Computed values

Within r²SCAN, Pt4GeSi3 in Pm is found to have a density of states within about 0.4 eV of the Fermi level of 0.240 states/eV per atom.
Within PET-OMat-S+D3(BJ) (machine-learned potential), GeAsSe in Pnna is found to have a formation energy of -0.12 eV per atom.
Within PET-OMAD-S (machine-learned potential), Pd2AuAgCu2Sn2 in Pm is found to have a shear modulus (Hill average) of 29.41 GPa, a Young's modulus (Hill average) of 81.36 GPa, a highest zone-centre vibration of the computed cell of 194.2 cm⁻¹, an energy of mixing from Pd3AgCu2Sn2 and Au3AgCu2Sn2 in the Pm structure of 2.403 meV/atom, a Poisson's ratio (Hill average) of 0.384 and a longitudinal speed of sound in a polycrystal of 3.687 km/s.
Within r²SCAN, Ga6P2As3Sb in Cm is found to have a lattice constant a of 14.89 Å, a lattice constant b of 3.999 Å, a lattice constant c of 9.567 Å, a density of 5.014 g/cm³, a mean distance to the nearest neighbour of 2.419 Å and a β of the conventional cell of 105.9 °.
As measured, bulk In2O3 (cubic, Ia-3) has a band gap of 2.8 eV. The (0001) surface of corundum-type In2O3 in R-3c (9.8 Å film) was studied in PBE0@PBE, where its calculated smallest direct gap equals 3.398 eV.
Within BLYP+D3(BJ), P-site Si (SiP) in boron monophosphide in I-4m2 (+1.6% (001) epitaxial strain, dopant fraction 1/16) (remark: doubtful: it includes the strain energy of another functional's geometry) is found to have a substitution energy of 1.86 eV.
Hf4CN3 in Pm-3m was studied in r²SCAN (remark: doubtful: it includes the strain energy of another functional's geometry), where its formation energy equals -1.83 eV per atom.
YTaBr2Cl6 in P1 was studied in HSE06@PBE, where its calculated band gap equals 2.99 eV.
Within GGA-PBEsol, the (110) surface of Fe3Ni in Fm-3m (6.0 Å film) is found to have a magnetic moment of 2.17 μB per atom.
Within revPBE, a neutral Mn vacancy in MnNiTi2O6 in R3 (40-atom cell) is found to have a net spin moment of the cell of 5 μB and a largest spin moment on one atom of 4.203 μB.
Within GGA-PBE, a (100)-oriented surface of orthorhombic Ag3Sn (4.9 Å thick film) is found to have a work function of 4.33 eV.
Measurements on undoped MgO (phase not stated) find a band gap of 7.8 eV (bulk value, approximate). Within GGA-PBEsol, a neutral native Mg interstitial (Mg_i) in sodalite-type magnesia (24-atom supercell) (remark: doubtful) is found to have a calculated widest gap near the Fermi level of 1.552 eV.
Within rSCAN, SnGe3Si8 in P3m1 is found to have a calculated gap between filled and empty levels of 0.053 eV.
A (0001)-oriented surface of D019 Fe3Ge in P6_3/mmc (6.2 Å thick film) was studied in DFT-LDA (remark: doubtful: it includes the strain energy of another functional's geometry), where its surface energy equals 2.12 J/m².
Ga3Al3As3Bi2Sb in Cm was studied in GGA-PBE, where its lowest optical phonon at the zone centre (negative if imaginary) equals 48.34 cm⁻¹.
Measurements on WSi2 (I4/mmm) find a work function of 4.62 eV. Within GGA-PBEsol, a (001)-oriented surface of alpha-tungsten silicide (11.7 Å thick film) is found to have a work function of 4.50 eV.
Within rev-vdW-DF2, a (0001)-oriented surface of β-moly disilicide (4.4 Å thick film) is found to have a calculated band gap of 0.00 eV.
A neutral O interstitial defect (O_i) in Mg2Cd2S3Se in Cmmm (in-plane biaxial strain of -1%, (010)-oriented ({001} in the tetragonal setting), supercell size 32 atoms, elemental reference states) was studied in GGA-PBE, where its formation energy equals -0.80 eV.
Within GGA-PBEsol, La4SeSO12 in C2 is found to have a volume of 13.8 Å³ per atom.
The neutral Ni vacancy (VNi) in CoNiSi4 in R-3m (24-atom supercell) was studied in PW91, where its density of states within about 0.4 eV of the Fermi level equals 0.261 states/eV per atom.
The (110) surface of TaP in I41md (5.9 Å film) was studied in r²SCAN, where its work function equals 3.85 eV.
Within GGA-PBE, a neutral Al antisite on the Co site (AlCo) in cobalt monoaluminide in P2_13 (32-atom simulation cell, Co-rich chemical potentials) is found to have a formation energy of 1.20 eV.
Within r²SCAN, a (100)-oriented surface of TiWO4 in I-4m2 (7.8 Å thick film) is found to have a mean distance to the nearest neighbour of 1.883 Å, a distance between the film's outermost nuclei of 6.873 Å and a shortest distance between two atoms of 1.770 Å.
Measurements on bulk YTaO4 (C2/c) find a band gap of 5.0 eV (transmittance). Within GGA-PBEsol, a (010)-oriented surface of M'-yttrium orthotantalate (10.8 Å thick film) is found to have a calculated smallest direct gap of 4.219 eV.